Computed values

RbCoO2 (Pbca) by r²SCAN+U → density 4.47 g/cm³; vs experimental value: density = 4.46 g/cm³ (orthorhombic, powder, directly measured, not X-ray density)
K2ZrS3 (Cmc21) by DFT (PBE) → volume 29.8 Å³ per atom
BaCrSe3 (P21/c) by a learned potential, which relaxed it where DFT didn't → volume, as a learned potential alone relaxes it 27.07 Å³ per atom, formation energy, as a learned potential alone relaxes it -1.292 eV per atom, energy above rivals, as a learned potential alone relaxes it 36 meV per atom
CrO$_2$(OH) (P1) by DFT (r2SCAN) → formation energy -1.56 eV per atom
half-Heusler YPdBi by hybrid DFT (HSE06) → calculated least direct gap 0.33 eV; vs experimental value: band gap = 0.1 eV (4.6 K, scanning tunnelling spectroscopy)
Eu$_2$NF$_2$ (P$\bar{3}$m1) by r²SCAN+U → energy of the trivalent state above the divalent one -0.01 eV per ion, shrinkage in volume from the divalent to the trivalent state 12.4 %
Na$_2$SrCdSb$_2$ (Pmc2$_1$) by DFT (r2SCAN) → volume 29.6 Å³ per atom
LaPd$_2$P$_2$ (I4/mmm) by DFT (PBEsol) → density 8.05 g/cm³, states at Fermi level 0.31 per eV per atom